Calculated properties

Within r2SCAN, B<sub>2</sub>NSb (space group R3m, rhombohedral) is found to have a density of states within about 0.2 eV of the Fermi energy of 0.176 states/eV per atom and an average v<sub>F</sub> of 4.349 10⁵ m/s.
NbRu2IrO8 (space group Imm2) (at 10 GPa) was studied in r2SCAN, where its density of states within about 0.4 eV of the Fermi energy equals 0.439 states/eV per atom.
LaYAl<sub>2</sub>O<sub>6</sub> (space group I-42m, tetragonal) (-3.6% biaxial strain in the (001) plane) was studied in HSE06@PBE, where its calculated lowest direct bandgap equals 5.040 eV.
Within PBE0@PBE, SrLaInO4 (space group I4mm) is found to have a calculated energy gap of 5.0 eV.
In the lab, NaSnN (P63mc) shows a = 3.331, c = 10.892 Å (220 K, diffraction). Within PBEsol, NaSnN (space group P6<sub>3</sub>mc, hexagonal) is found to have a lattice parameter along the a axis of 3.321 Å, a lattice parameter c of 10.88 Å, a volumetric mass density of 4.975 g/cc, an average nearest-neighbor distance of 2.295 Å, a shortest N–neighbor distance in the first coordination shell of 2.199 Å and a first-shell N bond distance (max.) of 2.199 Å.
Hg<sub>2</sub>STe (space group P3m1, trigonal) (-2% biaxial strain in the (0001) plane) was studied in LDA, where its strain energy E<sub>s</sub> equals 6.157 meV atom⁻¹ and its average in-plane normal stress (+ tensile, − compressive) equals -1.688 GPa.
In experiments on LaTiO3 (Pm-3m), a = 3.92 Å (diffraction). cubic perovskite lanthanum titanium trioxide was studied in PBE, where its volumetric mass density equals 6.300 g/cc, its average nearest-neighbor distance equals 2.141 Å, its lattice parameter along the a axis equals 3.955 Å and its La-site bond length averaged over the 12 nearest neighbours equals 2.797 Å.
Within PET-OMAD-S (machine-learned potential), a sheet of Nb2S3Se is found to have an average in-plane Young's modulus Y<sub>2D</sub> of 64.82 N/m.
Within r2SCAN+rVV10, Ge<sub>2</sub>Ga<sub>2</sub>Te<sub>5</sub> (space group P-3m1, trigonal) is found to have a density of states within about 0.2 eV of the Fermi energy of 0.338 states/eV per atom.
Within PET-OMAD-S (machine-learned potential), LuZn<sub>3</sub>PAs<sub>2</sub> (space group P-6m2, hexagonal) (+1% uniaxial strain along [0001], other dimensions held) is found to have a strain energy E<sub>s</sub> of 1.253 meV atom⁻¹ and a uniaxial stress σ (positive in tension) of 1.596 GPa.
As measured, TlSe (I4/mcm) has a = 8.04, c = 7.01 Å (TlSe type) and a density of 8.2 g/cm³ (tetragonal). tetragonal thallium monoselenide was studied in r2SCAN, where its lattice parameter along the a axis equals 8.146 Å, its lattice parameter c equals 7.084 Å, its volumetric mass density equals 8.007 g/cc, its average nearest-neighbor distance equals 2.897 Å and its minimum Tl–neighbor distance d<sub>min</sub> equals 2.701 Å.
GeTi3O8 (space group R3m) (+1.2% biaxial strain in the (0001) plane) was studied in PET-OMAD-S (machine-learned potential), where its atomic volume equals 24 Å3/atom.